Calculations on AlB3P2Bi2 (No. 35) with r2SCAN-L yield a cell volume per atom of 18.1 A^3/atom. Calculations on Ba2NF (No. 166) (under 2 GPa pressure) with BEEF-vdW yield a cell volume per atom of 23.0 A^3/atom. With DFT (PBEsol), we obtain for In2Al3As5 (I-4m2) (at 3 GPa) a cell volume per atom of 23.8 A^3/atom. With r2SCAN meta-GGA, we obtain for BaCuSn3 (I4mm) (+1% biaxial strain in the (100) plane) a cell volume per atom of 27.1 A^3/atom. Calculations on At2Br (C2) with rVV10 yield a cell volume per atom of 42.0 A^3/atom. With DFT (PBEsol), we obtain for MgSc2C (R-3m) a cell volume per atom of 18.8 A^3/atom. Calculations on ordered Ba0.8Ca0.2Te (No. 139) with DFT (PBEsol) yield a cell volume per atom of 39.9 A^3/atom. With HSE06 hybrid DFT, we obtain for CaBi (No. 194) (biaxial ε_∥ = -1.6%, (0001) plane) a cell volume per atom of 33.9 A^3/atom. With PET-OMat-S (machine-learned potential), we obtain for MgO (No. 225) (biaxial ε_∥ = +3.6%, (110) plane) a cell volume per atom of 10.2 A^3/atom. When unstrained MgO (Fm-3m) is measured, the volume is 9.35 Å³/atom (300 K, diffraction). With N12, we obtain for ordered Zr0.5Ti0.5B2 (No. 191) (superlattice with a 1 + 1 repeat) a cell volume per atom of 9.2 A^3/atom. Calculations on V2CSn (R-3m) with DFT (PBEsol) yield a cell volume per atom of 13.4 A^3/atom. Calculations on Li3SbSe2S2 (Fmm2) with HSE06 hybrid DFT yield a cell volume per atom of 23.5 A^3/atom. With r2SCAN meta-GGA, we obtain for Ga3AlN4 (P3m1) (+1.2% biaxial strain in the (0001) plane) a cell volume per atom of 11.4 A^3/atom. Calculations on RbLuSe2 (No. 166) with vdW-DF yield a cell volume per atom of 31.4 A^3/atom. In experiments on RbLuSe2 (R-3m), the volume is 29.06 Å³/atom (153 K, diffraction). With DFT-LDA, we obtain for Cs3Au2Br (No. 71) (under 3 GPa pressure) (remark: doubtful: it relaxed to a cell whose proportions differ from the given one's by over 8%) a cell volume per atom of 34.1 A^3/atom. With r2SCAN meta-GGA, we obtain for Ba3HgN2O (No. 123) a cell volume per atom of 23.1 A^3/atom. With HSE06 hybrid DFT, we obtain for Sc4LiCu (No. 65) a cell volume per atom of 20.9 A^3/atom. With HSE12s, we obtain for Ge2Sn (No. 119) a cell volume per atom of 26.7 A^3/atom. Calculations on 2H-WS2 (No. 194) with DFT-LDA yield a cell volume per atom of 17.0 A^3/atom. Experiment gives it a volume of 17.68 Å³/atom (diffraction). With r2SCAN meta-GGA, we obtain for WTaGeSi3 (Cm) a cell volume per atom of 14.3 A^3/atom. With DFT (PBEsol), we obtain for TiPdAs (No. 189) a cell volume per atom of 15.3 A^3/atom. Calculations on SrLaNi2N2 (No. 115) with DFT (PBEsol) yield a cell volume per atom of 16.1 A^3/atom. Calculations on Rb2MgSiSe4 (I-42m) with r2SCAN meta-GGA yield a cell volume per atom of 28.8 A^3/atom. Calculations on ZnMg2 (No. 140) with r2SCAN meta-GGA yield a cell volume per atom of 19.4 A^3/atom. With r2SCAN meta-GGA, we obtain for CsAuHgTe2 (No. 67) a cell volume per atom of 38.0 A^3/atom. Calculations on LaIr3Zn2 (No. 191) with SevenNet-0 (machine-learned potential) yield a cell volume per atom of 18.1 A^3/atom. Calculations on Ba2TiTaO6 (No. 225) with DFT (PBEsol) yield a cell volume per atom of 13.1 A^3/atom. With HSE06+D3(BJ), we obtain for TiTe2 (No. 186) (biaxial ε_∥ = +4.5%, (0001) plane) a cell volume per atom of 26.6 A^3/atom. Experiment gives unstrained TiTe2 (P-3m1) a volume of 26.76 Å³/atom (diffraction). Calculations on TaVN2 (No. 25) with DFT (PBEsol) yield a cell volume per atom of 9.6 A^3/atom. With r2SCAN meta-GGA, we obtain for ordered Mg0.5Zn0.5Ga2O4 (No. 160) a cell volume per atom of 10.2 A^3/atom. With r2SCAN+SOC, we obtain for RbCsAg3AuP2 (No. 8) a cell volume per atom of 32.2 A^3/atom. Calculations on ordered VSeBr0.5Cl0.5 (No. 6) with r2SCAN+D3(BJ) yield a cell volume per atom of 22.2 A^3/atom.